Simulation summary

crystal	space group	case	theory	calculated band gap [eV]	experiment
SbTe	P-3m1	-	LDA	0.00	-
NaLiSiH6	F-43m, #216	-	HSE06@PBE	2.50	-
Li2TaSbO6	R3, #146	+0.5% biaxial strain in the (0001) plane	LDA	3.21	-
rock-salt YS	-	at 6 GPa	PBEsol	0.00	YS (Fm-3m) at ambient pressure: band gap = 0 eV (a metal, no gap)
BaSrZr2O6	P4/mmm	+6.75% shear strain between [100] and [001]	PBEsol	2.94	-
FePtPd6	Cmcm, #63	-	vdW-DF	0.00	-
Cs2CdPbI6	Fm-3m, #225	-	HSE06	1.76	-
Ba2ScTaO6	P4/mmm	-	r2SCAN0	3.27	Ba2ScTaO6 (Fm-3m): band gap = 4.66 eV (powder, diffuse reflectance)
cubic PbVO3	Pm-3m	spins ferromagnetic	HSE03	0.00	-
AsTaF8	Cmmm, #65	at 1.5 GPa	r2SCAN+rVV10	2.90	-
LaAlO3	Imma	-	PBEsol	3.73	LaAlO3 (perovskite, R-3c): band gap = 5.6 eV
PdReS4	P2/m, #10	-	rev-vdW-DF2	0.00	-